Computed values

| formula | symmetry | case | method | remark | result | expt. |
|---|---|---|---|---|---|---|
| intermetallic NbAl$_{2}$ | I4/mmm | at 6 GPa | PBEsol | - | atomic volume 15.5 Å³ per atom | - |
| BaHfO$_{6}$PbSr | F-43m | on the lattice of BaSrHfTiO6 | SCAN | doubtful | orientationally averaged effective hole mass (harmonic average) 0.601 m0 | - |
| InSbTe3 | - | sheet, +2% biaxial strain in its plane | PBE | doubtful | E$_{vac}$ − E$_{VBM}$ 4.99 eV | - |
| trivanadium tetrasulfide (V$_{3}$S$_{4}$) | P6$_{3}$/m | +1.6% uniaxial strain along [11-20] | CHGNet 0.3.0 (machine-learned potential) | - | atomic volume 16.7 Å³ per atom | unstrained V3S4 (P63/m): volume 16.99 Å³/atom (295 K, diffraction) |
| Nb$_{2}$SnMoS$_{8}$ (niobium tin molybdenum sulfide) | - | 2D sheet | PBE | - | density of electronic states g(E) within roughly 0.2 eV on either side of the Fermi level 0.394 states/eV per atom | - |
| Sr$_{2}$CoWS$_{6}$ (strontium cobalt tungsten sulfide) | Fm-3m | at 4 GPa | PBE | - | magnetic moment per atom 0.11 μB/atom | - |
| SrPbTi2O6 | P4mm | - | PBE | - | formation enthalpy -2.73 eV atom⁻¹ | - |
| As$_{3}$B$_{5}$InN$_{3}$ | Cm | - | GFN1-xTB (tight binding) | - | frequency of the lowest Γ-point optical mode (negative values denote imaginary frequencies) 87.01 cm⁻¹ | - |
| rock salt titanium(III) nitride | - | - | PBE | - | C$_{44}$ 164.7 GPa; Poisson's ratio (Voigt–Reuss–Hill average) 0.225; longitudinal acoustic velocity (polycrystalline average) 9.897 km/s; v$_{t}$ (polycrystal) 5.897 km/s; elastic-constant Debye temperature T$_{D}$ 914.0 K | C44 170 GPa (cubic), Poisson's ratio 0.25, longitudinal speed of sound 9.4 km/s (Brillouin scattering), transverse speed of sound 5.72 km/s (Brillouin scattering), Debye temperature 636 K (rock-salt (B1)) |
| AgLiNb$_{2}$O$_{6}$ (silver lithium niobium oxide) | R3 | - | PBEsol0 | - | calculated direct gap E$_{g}$,dir 4.219 eV | - |
| W$_{2}$MoCrN$_{4}$ (tungsten molybdenum chromium nitride) | P-3m1 | - | PBEsol | doubtful: the average over energy may be far from the value at the Fermi level itself, and can even change the other way | density of electronic states g(E) within roughly 0.2 eV on either side of the Fermi level 0.466 states/eV per atom | - |
| CaCdISb | Pmm2 | at 1 GPa | WC | - | calculated band gap E$_{g}$ 1.14 eV | - |
| AsN$_{2}$Sb | - | 2D sheet | PW91 | - | CBM depth below vacuum 3.06 eV | - |
| iron monoselenide (FeSe) | Cmme | +2.4% biaxial strain in the (001) plane | LAK | - | largest local magnetic moment (spin contribution) 2.940 μB | - |
| In$_{8}$SSe$_{3}$Te$_{4}$ | - | 2D sheet, +0.75% biaxial strain in its plane | PBE0@PBE | doubtful | CBM depth below vacuum 3.64 eV | - |
| PbMg$_{3}$S$_{4}$ (lead magnesium sulfide) | R3m | - | PBE | - | average electron effective mass 0.81 m0 | - |
| Cu2O | Pn-3m | - | MACE-MPA-0 (machine-learned potential) | without LO-TO splitting | highest Γ-point phonon frequency 596 cm⁻¹ | highest zone-centre phonon 79 meV (Γ4- (Γ15-) mode) |
| Fe2Co3Au3 | P4mm | - | PET-OMat-S (machine-learned potential) | - | Voigt–Reuss–Hill shear modulus 48.53 GPa; Young's modulus (Voigt–Reuss–Hill average) 131.5 GPa; C$_{11}$ 201.9 GPa; C$_{12}$ 127.8 GPa; C$_{13}$ 131.6 GPa; C$_{33}$ 175.2 GPa | - |
| AsCNb$_{2}$ MAX phase | - | -1.5% biaxial strain in the (0001) plane | LDA (VWN) | - | density of electronic states g(E) within roughly 0.2 eV on either side of the Fermi level 0.381 states/eV per atom | - |
| NaHF2 | R-3m | -3.6% uniaxial strain along [0001], other dimensions held | HSE06@PBE | - | calculated band gap E$_{g}$ 9.13 eV | - |
| germanous oxide (GeO) | - | 2D sheet | r²SCAN | - | nearest-neighbor distance averaged over all atoms 2.064 Å; out-of-plane distance between the outermost atoms 2.112 Å; lattice constant a 3.546 Å; average nearest-neighbor distance at the 4-coordinate Ge site 2.064 Å | - |
| La2YAl3O9 | Cmmm | +3.6% biaxial strain in the (001) plane | PBE | - | longest La bond length in the first coordination shell 2.832 Å; strain perpendicular to the (001) plane -2.393 % | - |
| SnZnS$_{2}$ (tin zinc sulfide) | P4/mmm | - | rSCAN | doubtful: it includes the strain energy of another functional's geometry | formation enthalpy -0.01 eV atom⁻¹ | - |
| magnesium indium selenide (MgIn$_{2}$Se$_{4}$) | R-3m | - | LDA | - | calculated direct gap E$_{g}$,dir 0.198 eV | - |